Computed values

With optB88-vdW, we obtain for Zr6MoSn [Pm-3] a DOS within ~0.2 eV of E_F of 1.653 states/eV per atom.

Calculations on KBiO2 [C2/c] with HSE yield a computed E_gap of 2.72 eV.

With HSE, we obtain for LuCo2Ge2 [I4/mmm] (ε = +3% along [001], all other strain components zero) a computed E_gap of 0.00 eV.

With HSE06+D3, we obtain for CaN2Cl2 [C2/m] (+1.6% isotropic strain within the (001) plane) a frequency of the lowest Γ-point optical mode (negative values denote imaginary frequencies) of 30.41 1/cm.

Calculations on NaNbS3 [Amm2] with HSE yield a computed minimum direct energy gap of 1.453 eV.

Calculations on K3Ag3Sb2 [R-3m] with PET-OMat-S (machine-learned potential) yield a volume of 32.2 A^3/atom.

Measurements on unstrained BeGeN2 (Pmc21) find a band gap of 4.9 eV (powder, diffuse reflectance). With DFT-LDA, we obtain for BeGeN2 [I-42d] (+0.8% isotropic strain within the (100) plane) a computed minimum direct energy gap of 3.128 eV.

With r2SCAN-L, we obtain for Pt4NiAu [P4/mmm] a volume of 15.3 A^3/atom.

Calculations on Ba2Ag2SeTeH2 [P4mm] with MN12-L yield a computed minimum direct energy gap of 1.757 eV.

Calculations on tungsten dinitride [P-6m2] (-1.2% isotropic strain within the (10-10) plane) with WC yield a strain energy of 7.807 meV atom⁻¹ and a mean in-plane stress σ_∥ (positive = tensile) of -11.01 GPa.

With WC, we obtain for TaNi [P4/mmm] (remark: without LO-TO splitting) a top zone-centre optical mode of 242 1/cm.

Calculations on CsRbAg2Se2 [P4mm] with OFR2 yield an E_f of -0.70 eV per atom.